rhombohedral C3H12AlN (space group R3m) by r2SCAN+rVV10 (remark: doubtful) => cell volume per atom 9 Å³/atom
trigonal TaSn3Se8 (space group P3m1) by rev-vdW-DF2 => cell volume per atom 25 Å³/atom
monoclinic BaSrO4 (space group C2/m), under an applied pressure of 4 GPa by SevenNet-0 (machine-learned potential) (remark: doubtful) => cell volume per atom 15 Å³/atom
GaSeBr7 (space group Pc) by SevenNet-l3i5+D3(BJ) (machine-learned potential) => cell volume per atom 34 Å³/atom [experiment: volume = 33.69 Å³/atom (208 K, diffraction)]
monoclinic Ca2Pt2GaSn3 (space group Cm), under an applied pressure of 1.5 GPa by PET-OMAD-S (machine-learned potential) => cell volume per atom 21 Å³/atom
Be2F3I (space group Cm) by PBEsol+D3(BJ) => cell volume per atom 18 Å³/atom
hexagonal ZnWN2 (space group P63mc) by PBEsol => cell volume per atom 11 Å³/atom
monoclinic Ga4Al2AsSb5 (space group C2), -1% (001) biaxial strain by PBEsol => cell volume per atom 27 Å³/atom